C5H10Ag2N4S2 (P2/c): calculated and measured properties

Volume. Experiment gives 11.71 Å³/atom (293 K, diffraction). Calculations give 11.32 Å³/atom with r2SCAN+rVV10.